We ran r²SCAN on hexagonal AlNiLa3S7 in P63, no. 173 and found that its cell volume per atom is 23 Å³ per atom.
We ran r²SCAN on tetragonal magnesium tin nitride in I-42d, no. 122 and found that its cell volume per atom is 14 Å³ per atom.
When monoclinic V3Y2O9 in P21, no. 4 is calculated with r2SCAN+U, the cell volume per atom is 11 Å³ per atom.
We ran r²SCAN on hexagonal MnSc6As2 in P-62m, no. 189 and found that its cell volume per atom is 21 Å³ per atom.
We ran LDA on Heusler AlAu2Sc and found that its cell volume per atom is 17 Å³ per atom.
We ran r2SCAN+rVV10 on pyrite-type cobalt phosphosulphide and found that its cell volume per atom is 13 Å³ per atom.
When tetragonal strontium oxyorthosilicate in P4/ncc, no. 130 (spin-unpolarized) is calculated with r2SCAN+rVV10, the cell volume per atom is 14 Å³ per atom. Measurements on Sr3SiO5 (P4/ncc) find a volume of 14.45 Å³/atom (diffraction).
We ran r²SCAN on rhombohedral Al4ZnAs4Se in R3m, no. 160 and found that its cell volume per atom is 23 Å³ per atom.
When orthorhombic Cd3MgTe4 in Amm2, no. 38 is calculated with HSE06, the cell volume per atom is 35 Å³ per atom.
When BiGeSe in C2/m is calculated with r2SCAN+rVV10, the cell volume per atom is 30 Å³ per atom.
When rhombohedral Be15Cu2Nb2 in R-3m, no. 166 is calculated with r²SCAN, the cell volume per atom is 9 Å³ per atom.
We ran r2SCAN+rVV10 on orthorhombic Sn2ZrSe4 in Pbam, no. 55 (spin-unpolarized) and found that its cell volume per atom is 30 Å³ per atom.
When orthorhombic PdAg2O2 in Immm, no. 71 is calculated with HSEsol, the cell volume per atom is 13 Å³ per atom. As measured, it has a volume of 13.56 Å³/atom (diffraction).
We ran r2SCAN+rVV10 on trigonal Ca2BaSb2 in P-3m1, no. 164 and found that its cell volume per atom is 38 Å³ per atom.
We ran r²SCAN on monoclinic lithium boronitride and found that its cell volume per atom is 9 Å³ per atom. As measured, Li3BN2 (P42/mnm) has a volume of 9.45 Å³/atom (diffraction).
When tetragonal Al8Fe4Dy in I4/mmm, no. 139 is calculated with r²SCAN, the cell volume per atom is 15 Å³ per atom.